With r2SCAN meta-GGA, we obtain for Sn substituting for As (site 1 of 4) in In5AlN2As4 (P3m1) (1 in 12) a lattice constant a of 3.995 angstrom, a c-axis length of 20.04 angstrom, an average of the 4 shortest interatomic distances from the doping site of 2.725 angstrom and a relative variation of the volume per atom of 1.076 %.

Calculations on Sb substituting for W in WGe2 (I4/mmm) (1 in 9) with r2SCAN meta-GGA yield a lattice constant a of 3.373 angstrom, a c-axis length of 8.317 angstrom, an average of the 10 shortest interatomic distances from the doping site of 2.887 angstrom and a relative variation of the volume per atom of 4.721 %.

Calculations on a phosphorus dopant on a tellurium site in Pt$_{3}$S$_{4}$Te$_{2}$ (C2/m, monoclinic) (1 in 6) with r2SCAN+D3(BJ) yield a lattice constant a of 6.412 angstrom, a lattice parameter b of 11.08 angstrom, a c-axis length of 5.141 angstrom, an average of the 3 shortest interatomic distances from the doping site of 2.411 angstrom and a relative variation of the volume per atom of -8.188 %.

With HSE06 hybrid DFT, we obtain for Si substituting for Mg in zinc-blende MgSe (F-43m) (3.7% Si) a lattice constant a of 5.964 angstrom, an average of the 4 shortest interatomic distances from the doping site of 2.659 angstrom and a relative variation of the volume per atom of 0.545 %.

Calculations on Cu$_{8}$Sn (I4/mmm, tetragonal) with r2SCAN meta-GGA yield a lattice constant a of 7.799 angstrom, a c-axis length of 3.725 angstrom, a crystallographic density D$_{x}$ of 9.193 g cm⁻³, a mean nearest-neighbour distance of 2.509 angstrom and a closest atom–atom distance of 2.478 angstrom.

With rVV10, we obtain for InGa3Se4 (Pmm2) a lattice constant a of 3.909 angstrom, a lattice parameter b of 16.31 angstrom and a c-axis length of 6.789 angstrom.

Calculations on MgCdZn$_{4}$O$_{6}$ (Pm, monoclinic) with HSE06 hybrid DFT yield a lattice constant a of 5.687 angstrom, a lattice parameter b of 3.281 angstrom and a c-axis length of 8.083 angstrom.

With GGA-PBEsol, we obtain for a magnesium dopant on a sodium site in juangodoyite Na$_{2}$CuC$_{2}$O$_{6}$ (P2$_{1}$/c, monoclinic) (1 in 8) a lattice constant a of 5.604 angstrom, a lattice parameter b of 8.011 angstrom, a c-axis length of 6.180 angstrom, an average of the 6 shortest interatomic distances from the doping site of 2.164 angstrom and a relative variation of the volume per atom of -1.673 %.

With r2SCAN meta-GGA, we obtain for Sr2MnSi2O7 (P-421m) a lattice constant a of 8.134 angstrom and a c-axis length of 5.155 angstrom. Experimentally, it has a = 8.121, c = 5.149 Å (melilite, tetragonal, 10 K, neutron powder diffraction).

With r2SCAN meta-GGA, we obtain for Mn$_{3}$Fe$_{3}$PtCo (P4mm, tetragonal) a lattice constant a of 3.705 angstrom, a c-axis length of 7.835 angstrom, a crystallographic density D$_{x}$ of 9.052 g cm⁻³, a mean nearest-neighbour distance of 2.620 angstrom and an avg. distance from Co to its 12 NNs of 2.662 angstrom.

Calculations on Ba4AsBr5 (Immm) with r2SCAN meta-GGA yield a lattice constant a of 4.924 angstrom, a lattice parameter b of 8.878 angstrom, a c-axis length of 18.60 angstrom, a crystallographic density D$_{x}$ of 4.182 g cm⁻³, a mean nearest-neighbour distance of 3.260 angstrom and a closest atom–atom distance of 3.228 angstrom.

Calculations on ScRu$_{4}$Sn$_{6}$ (I-42m, tetragonal) with r2SCAN meta-GGA yield a lattice constant a of 6.817 angstrom, a c-axis length of 9.795 angstrom, a crystallographic density D$_{x}$ of 8.475 g cm⁻³, a mean nearest-neighbour distance of 2.636 angstrom and a closest atom–atom distance of 2.571 angstrom.

With r2SCAN meta-GGA, we obtain for a selenium dopant on a phosphorus site (site 2 of 4) in ordered GaP$_{0.5}$As$_{0.5}$ (Pm, monoclinic) (12.5% Se) a lattice constant a of 6.848 angstrom, a lattice parameter b of 3.969 angstrom, a c-axis length of 13.08 angstrom, an average of the 4 shortest interatomic distances from the doping site of 2.549 angstrom and a relative variation of the volume per atom of 1.969 %.

With r2SCAN meta-GGA, we obtain for ordered In$_{0.5}$Ga$_{0.125}$Al$_{0.375}$N (Pm, monoclinic) a lattice constant a of 7.876 angstrom, a lattice parameter b of 3.307 angstrom and a c-axis length of 7.968 angstrom.

Calculations on an arsenic dopant on a sulfur site (next to 1 Ag, 2 Y and 1 Zr) in YAgZrS$_{4}$ (Imma, orthorhombic) (1 in 16) with r2SCAN meta-GGA yield a lattice constant a of 7.583 angstrom, a lattice parameter b of 7.917 angstrom, a c-axis length of 11.10 angstrom, an average of the 4 shortest interatomic distances from the doping site of 2.710 angstrom and a relative variation of the volume per atom of 0.604 %.

Calculations on Ba$_{2}$ZrCrO$_{6}$ (Fm-3m, cubic) with r2SCAN meta-GGA yield a lattice constant a of 8.102 angstrom.